Simulation summary

When Mo3N2 (R-3m) is calculated with r2SCAN, the shear modulus is 155 GPa and the Young's modulus is 404 GPa. We ran r2SCAN, for its lowest face on rock-salt titanium carbide and found that its surface formation energy per unit area is 1.78 J m-2 and its work function is 4.61 eV. Experimentally, TiC (Fm-3m) has a work function of 3.35 eV (effective Richardson value, thermionic emission). We ran r2SCAN+rVV10 on tetragonal Au1 In2 Mg4 (I4/mmm) and found that its bulk modulus B is 53 GPa. When Mn7F16 (P-1) is calculated with r2SCAN+U, the maximum local magnetic moment is 4.26 Bohr magnetons, the saturation magnetisation μ_0M_s is 0.88 T and the magnetic energy difference ΔE = E_other − EFM (lowest-energy other order) is -5 meV per magnetic atom. When Sc4ZrN4 (R-3m) is calculated with r2SCAN, the theoretical energy band gap is 0.00 eV. When low-cristobalite gallium phosphate is calculated with HSE06, the theoretical min. direct gap is 6.61 eV, the theoretical fundamental gap including spin–orbit effects is 6.61 eV, the density ρ is 3.07 g cm⁻³ and the signed distance to the hull of all other phases (positive above) is 5 meV atom⁻¹. In the lab, it shows a density of 3.26 g/cm³ (orthorhombic (pseudotetragonal), metastable modification, X-ray density). In the lab, GaPO4 (P3121) shows a band gap of 7.1 eV. When rhombohedral C2 Fe1 Mg1 O6 (R-3) is calculated with r2SCAN+U, the density ρ is 3.49 g cm⁻³ and the signed distance to the hull of all other phases (positive above) is -1 meV atom⁻¹. In experiments on C2 Fe1 Mg1 O6 (pistomesite, R-3c), the density is 3.5 g/cm³. When a dilute Ta impurity in monoclinic C1 Ga2 Zr6 (P21/c) is calculated with r2SCAN, the Ta solution enthalpy is 0.37 eV, the dissolution energy of tantalum at saturation is 0.37 eV and the V(cell with one Ta solute) − V(pristine cell) is -5.9 Å3. We ran r2SCAN on monoclinic Cd1 Mg5 S6 (C2/m) and found that its bulk modulus B is 80 GPa. We ran DD-RSH-CAM on HoAgTe2 (P-421m) (remark: 4f levels left out) and found that its theoretical energy band gap is 1.47 eV. We ran r2SCAN, against HSE06's band edges on Ra on Y's site in Y2Mo4O15 (P21/c) and found that its defect donor level below the conduction band edge is 3.63 eV, its acceptor ionization energy is 1.22 eV and its distance of the deepest charge transition level from the closer band edge is 1.22 eV. We ran r2SCAN on Ga7Ru(BF4)8 (P1) and found that its shear modulus is 5 GPa and its Young's modulus is 14 GPa. When CaLaMgTaO6 (Pc) is calculated with HSE06, the theoretical min. direct gap is 5.97 eV, the density ρ is 6.47 g cm⁻³ and the signed distance to the hull of all other phases (positive above) is -16 meV atom⁻¹. When tetradymite-type Sb2Te2Se (R-3m) (start: HSE06) is calculated with G0W0@HSE06, the minimum direct energy gap Eg from HSE06-based G₀W₀ is 0.44 eV and the Eg^dir − Eg (HSE06+G0W0) is 0.00 eV. As measured, it has a band gap of 0.34 eV (296 K, optical transmission). When monoclinic S5 Ta1 (P21/m) is calculated with r2SCAN+rVV10, the bulk modulus B is 34 GPa. When tetragonal Au1 In1 Pd4 (P4/mmm) is calculated with r2SCAN+rVV10, the surface energy weighted by Wulff facet area fractions is 1.635 J m-2, the flatness of the Wulff polyhedron is 1, the elongation ratio of the Wulff shape is 1, the sphericity of the equilibrium crystal shape is 0.93 and the formation energy of a 5 nm nanoparticle is -0.154 eV per atom.